Computed values

Crystal  Space group  Case  measured  Theory  Remark  Result
IrCo5  P-62m  -  -  MACE-MPA-0 (machine-learned potential)  -  single-crystal elastic constant C44 84.57 GPa; Hill-averaged Poisson ratio 0.291; polycrystalline longitudinal elastic wave velocity vl 5.482 km/s; aggregate shear-wave velocity VS 2.974 km/s; elastic Debye temperature θD 436.6 K
CdSe  R-3m  lattice fixed to that of CdTe  unstrained CdSe (P63mc): Poisson's ratio 0.38 (polycrystal, 295 K, from pulse-echo speeds of sound)  PET-OMat-S+D3(BJ) (machine-learned potential)  -  single-crystal elastic constant C44 1.97 GPa; Hill-averaged Poisson ratio 0.145
FeNi6Cu  P4/mmm  -  -  PBEsol  -  single-crystal elastic constant C44 144.4 GPa; Hill-averaged Poisson ratio 0.298; polycrystalline longitudinal elastic wave velocity vl 6.211 km/s; aggregate shear-wave velocity VS 3.329 km/s; elastic Debye temperature θD 504.3 K
Sc4CoPd2Zn  R-3m  -  -  MACE-MPA-0 (machine-learned potential)  -  single-crystal elastic constant C44 35.50 GPa; Hill-averaged Poisson ratio 0.322; polycrystalline longitudinal elastic wave velocity vl 4.743 km/s; aggregate shear-wave velocity VS 2.429 km/s; elastic Debye temperature θD 311.7 K
La2AuHgSi2  P-6m2  -  -  SevenNet-0 (machine-learned potential)  -  single-crystal elastic constant C44 21.81 GPa; Hill-averaged Poisson ratio 0.377; polycrystalline longitudinal elastic wave velocity vl 3.460 km/s; aggregate shear-wave velocity VS 1.537 km/s; elastic Debye temperature θD 177.6 K
NiS2  P-3m1  -  -  LDA  doubtful: it relaxed to a cell whose proportions differ from the given one's by over 8%  single-crystal elastic constant C44 26.96 GPa; Hill-averaged Poisson ratio 0.289
LiLuH4  I41/a  -  -  PET-MAD-S 1.6 (machine-learned potential)  -  single-crystal elastic constant C44 34.21 GPa; Hill-averaged Poisson ratio 0.314; polycrystalline longitudinal elastic wave velocity vl 4.038 km/s; aggregate shear-wave velocity VS 2.102 km/s; elastic Debye temperature θD 325.7 K
MgCdZn4Te6  P3m1  -  -  PET-OMat-S+D3(BJ) (machine-learned potential)  -  single-crystal elastic constant C44 13.76 GPa; Hill-averaged Poisson ratio 0.327; polycrystalline longitudinal elastic wave velocity vl 3.512 km/s; aggregate shear-wave velocity VS 1.782 km/s; elastic Debye temperature θD 191.3 K